Simulation summary

monoclinic Pb$_{5}$Mg$_{2}$S$_{5}$Se$_{2}$ in Cm, No. 8
functional: PET-OMat-S (machine-learned potential)
ΔE$_{f}$: -0.75 eV per atom

cubic Cu$_{4}$IrNb in F$\bar{4}$3m, No. 216
functional: r²SCAN
volume: 12.6 A^3/atom

hexagonal ZnSc$_{6}$S$_{2}$ in P$\bar{6}$, No. 174
functional: PBEsol
volume: 18.3 A^3/atom

tetragonal Ni$_{4}$Co$_{4}$Mn in I4/mmm, No. 139
functional: MEAM (force field)
polycrystalline shear modulus in the Voigt-Reuss-Hill approximation: 78.99 GPa
VRH Young's modulus: 208.8 GPa
second-order elastic constant C$_{11}$: 318.8 GPa
second-order elastic constant C$_{12}$: 114.4 GPa
second-order elastic constant C$_{13}$: 154.4 GPa
second-order elastic constant C$_{33}$: 270.8 GPa

Fe4As3PSe4 in P-1, P-1 order with 50% unlike pairs
functional: HSE06
calculated energy gap: 1.22 eV

orthorhombic VNbTi$_{2}$O$_{8}$ in Pmmm, No. 47
functional: LDA
electronic DOS in a window of about ±0.4 eV centered on the Fermi energy: 0.459 states/eV per atom
near-E$_{F}$ spin polarization: 50.04 %
maximum local spin moment: 1.130 μB

tetragonal AlMo$_{4}$Ti$_{5}$ in P4/mmm, No. 123
functional: optB86b-vdW
electronic DOS in a window of about ±0.2 eV centered on the Fermi energy: 1.373 states/eV per atom

monoclinic Sn$_{2}$Cd$_{3}$Se$_{2}$Te$_{3}$ in C2/m, No. 12, -0.75% equibiaxial strain in (001)
functional: r²SCAN
a: 14.08 Å
length of lattice vector b: 4.294 Å
unit-cell parameter c: 10.60 Å
density ρ: 6.692 g/cm³
average nearest-neighbor distance: 2.873 Å
minimum first-shell coordination distance d$_{min}$ of Cd: 2.844 Å

rhombohedral ZnPb$_{4}$S$_{2}$Se$_{3}$ in R$\bar{3}$m, No. 166
functional: HSE06
remark: doubtful: the cell is unstable against strain in DFT
second-order elastic constant C$_{11}$: 57.00 GPa
second-order elastic constant C$_{12}$: 71.52 GPa
second-order elastic constant C$_{13}$: 43.34 GPa
second-order elastic constant C$_{33}$: 88.83 GPa
second-order elastic constant C$_{44}$: 17.94 GPa

rhombohedral Co$_{10}$MoTi in R$\bar{3}$, No. 148
functional: SevenNet-l3i5 (machine-learned potential)
second-order elastic constant C$_{44}$: 59.73 GPa
Poisson's ratio (Hill): 0.346
v$_{L}$ (polycrystal): 5.651 km s⁻¹
transverse elastic wave velocity in the polycrystal: 2.741 km s⁻¹
elastic-constant Debye temperature T$_{D}$: 407.4 K

monoclinic C$_{4}$O$_{6}$ in P2$_{1}$/c, No. 14
functional: r2SCAN+D3(BJ)
remark: doubtful: it includes the strain energy of another functional's geometry
ΔE$_{f}$: -0.75 eV per atom

orthorhombic MoMnAs$_{2}$ in Pmn2$_{1}$, No. 31, spin spiral, turn angle 90°
functional: r²SCAN
calculated energy gap: 0.00 eV

Ag2Mo2O7 in P-1
functional: HSE06
calculated minimum vertical band gap: 3.483 eV
Poisson's ratio (Hill): 0.342
v$_{L}$ (polycrystal): 2.866 km s⁻¹
transverse elastic wave velocity in the polycrystal: 1.404 km s⁻¹
elastic-constant Debye temperature T$_{D}$: 193.4 K
experiment: smallest direct gap = 2.71 eV (diffuse reflectance)

hexagonal Cu$_{6}$GdLaCa in P6/mmm, No. 191
functional: r²SCAN
magnetization M: 0.86 Bohr magnetons per atom

hexagonal molybdenum diselenide in P$\bar{6}$m2, No. 187, at 1.5 gigapascals
functional: DD-RSH-CAM
absorption edge at α = 10 μm⁻¹: 2.178 eV
optical reflectivity at a wavelength of 589 nm: 39.33 %
index of refraction n for 589 nm light: 4.342
589 nm extinction coefficient: 0.294
index of refraction n for 193 nm light: 1.883
193 nm extinction coefficient: 2.462
experiment: MoSe2 (P63/mmc) at ambient pressure: refractive index = 4.22

rhombohedral Ir$_{3}$Te$_{2}$ in R32, No. 155, keeping the Pt$_{3}$Te$_{2}$ lattice
functional: HSE06
calculated energy gap: 0.00 eV